Calculated properties

| Crystal | Space group | System | Method | Remark | Result | lab value |
|---|---|---|---|---|---|---|
| boron carbide (B13C2) | - | neutral B vacancy (next to 2 C), 30-site supercell | r²SCAN | - | average outward movement of the atoms coordinating the defect site 0.132 Å; displacement d_max of the most displaced host atom 0.132 Å | - |
| Fe4SeTe3 | Fmm2, No. 42 | - | LDA | - | magnetic moment 0.92 Bohr magnetons per atom | - |
| Cd8TeSe6S | F-43m, No. 216 | - | PET-OMat-S+D3(BJ) (machine-learned potential) | - | speed of sound (shear waves, polycrystal) 1.590 km/s; Debye temperature derived from elastic moduli 173.8 K | - |
| MoNbN2 | P-6m2, No. 187 | Ta incorporated on the Nb sublattice, 1-in-8 replacement | r²SCAN | - | a 2.915 Å; c 11.38 Å; average distance from the dopant site to its 6 nearest neighbors 2.204 Å; relative change in volume per atom -0.028 % | - |
| LiNaC2 | Imm2, No. 44 | - | HSE06@PBE | - | computed min. direct gap 4.762 eV | - |
| Pb2SSe | R-3m, No. 166 | Te incorporated on the Se sublattice, 1-in-7 replacement | HSE03 | - | computed largest gap near E_F 0.902 eV; computed energy separation between the highest filled and lowest empty states 0.902 eV | undoped PbS0.5Se0.5 (alloy, Fm-3m): band gap = 0.33 eV (300 K) |
| CoAg | R-3m | (11-20) surface, 5.3 Å film | GGA-PBE | doubtful: it includes the strain energy of another functional's geometry | surface energy per unit area 1.37 J m⁻² | - |
| NdNaS2 | R-3m, No. 166 | (11-20) facet, 4.1 Å thick layer | r²SCAN | - | largest single-site spin moment (m_max) 2.993 μB | - |
| InBNSb | P3m1, No. 156 | Sn incorporated on the Sb sublattice, (0001) biaxial strain ε_∥ = -1.2% (ordered-cell indexing), 1 of 9 sublattice sites | GGA-PBEsol | - | N(E) within ~0.4 eV of E_F 0.154 states/eV per atom | - |
| GeSiO4 | P-42_1m, No. 113 | (100) facet, 8.6 Å thick layer | PET-OMAD-S (machine-learned potential) | - | surface energy per unit area 1.15 J m⁻² | - |
| Zn3Cd2S3Te2 | R3m, No. 160 | - | PET-OMat-S (machine-learned potential) | - | bulk modulus K 48 GPa | - |
| InGa4As4Sb | R3m | (11-20) surface, 6.2 Å film | GGA-PBEsol | - | surface energy per unit area 0.61 J m⁻² | - |